crystal & symmetry & case & method & volume [Å³ per atom] & experimental value \\
\hline
Cu4 O7 V2 & C222$_{1}$, orthorhombic & - & PBE+U & 14.2 & - \\
ordered Ge$_{1.5}$Si$_{0.5}$C & P3m1, trigonal & - & r²SCAN+rVV10 & 15.3 & - \\
Co1 Cu1 Ti2 & P2$_{1}$/m, monoclinic & - & PET-OMat-S (machine-learned potential) & 13.9 & - \\
NbSe2 & R-3m & - & GFN1-xTB (tight binding) & 17.4 & NbSe2 (P-6m2): volume = 21.56 Å³/atom (diffraction) \\
ordered LiTa$_{0.5}$Nb$_{0.5}$O$_{3}$ & R3, rhombohedral & +0.8% uniaxial deformation along [0001] & PET-OMat-S+D3(BJ) (machine-learned potential) & 10.7 & - \\
Mg4ZrSnO8 & F-43m & - & r2SCAN & 11.3 & - \\
O6 Sn1 Sr2 Zr1 & P4/mmm, tetragonal & - & PBE & 14.2 & - \\
Fe2 Ni9 Pt1 & Cmmm, orthorhombic & +1.6% uniaxial deformation along [100] & EAM (force field) & 11.2 & - \\